Compound	Space group	Theory	Volume [Å³/atom]	expt.
Sr4BiAsO	I4mm	r2SCAN+rVV10	29	-
MnPd$_{6}$Zn$_{5}$	Cmmm, orthorhombic	r²SCAN	14	-
PbBi$_{4}$Te$_{7}$	P$\bar{3}$m1, trigonal	r2SCAN+rVV10	35	-
ZrSnO$_{4}$	P2/c, monoclinic	r²SCAN	12	-
Sr2P2Se6	P21/c	HSE	28	volume = 26.68 Å³/atom (diffraction)
CoNiGa$_{2}$	P4/mmm, tetragonal	r²SCAN	12	-
Sm$_{2}$PdO$_{4}$	P2$_{1}$/c, monoclinic	r²SCAN	14	-
LiFeGeO4	Imma	r2SCAN+U	10	-
TiRu$_{5}$Si$_{4}$	R$\bar{3}$m, rhombohedral	r²SCAN	13	-
Rb$_{2}$Th(AsO$_{4}$)$_{2}$	P2$_{1}$/c, monoclinic	r2SCAN+rVV10	16	volume = 15.96 Å³/atom (293 K, diffraction)
copper magnesium tin sulfide	I$\bar{4}$2m, tetragonal	HSEsol	20	-
ilmenite-type lithium metaarsenate	-	r2SCAN+rVV10	9	volume = 9.48 Å³/atom (diffraction)
Lu$_{2}$NiRhO$_{6}$	P2$_{1}$/c, monoclinic	r2SCAN+U	11	-
BaMg$_{2}$RhH$_{8}$	P$\bar{3}$m1, trigonal	r²SCAN	11	-
Zn2V4O9	C2/c	r2SCAN+U	10	-
GdMgNi$_{4}$	F$\bar{4}$3m, cubic	r²SCAN	14	-
BaFeF$_{4}$	Cmc2$_{1}$, orthorhombic	r2SCAN+U	15	volume = 15.33 Å³/atom (diffraction)
SrYIn	Pnma, orthorhombic	r²SCAN	34	-
WTeSe	C2/m, monoclinic	r2SCAN+rVV10	24	-
LaNiRhIn	Pmma, orthorhombic	r2SCAN+rVV10	20	-
bismuth chromite	Pnma, orthorhombic	HSE	12	BiCrO3 (C2/c): volume = 11.77 Å³/atom (80 K, diffraction)
manganese(II,III) oxide	I4$_{1}$/amd, tetragonal	r²SCAN	11	volume = 11.22 Å³/atom (diffraction)
MnNi$_{6}$Al	Fm$\bar{3}$m, cubic	r²SCAN	11	-
KYC$_{8}$O$_{8}$	P4/mcc, tetragonal	r²SCAN	12	volume = 12.43 Å³/atom (diffraction)